Computed values

Within PET-OMat-S (machine-learned potential), trigonal GaInSb2 (space group P3m1) (under biaxial strain of -1% in the (0001) plane) is found to have a volume per atom of 33 A^3/atom.

trigonal In3Ga5Te3Se5 (space group P3m1) (under biaxial strain of +1.6% in the (11-20) plane) was studied in PBE+D3(BJ), where its volume per atom equals 29 A^3/atom.

As measured, SrGa2O4 (P21/c) has a volume of 14.42 Å³/atom (diffraction). Within MACE-MPA-0 (machine-learned potential), monoclinic SrGa2O4 (space group Cc) is found to have a volume per atom of 15 A^3/atom.

Within PET-OMAD-S (machine-learned potential), orthorhombic Ta2NbW3 (space group Cmmm) (under biaxial strain of +2% in the (001) plane) is found to have a volume per atom of 17 A^3/atom.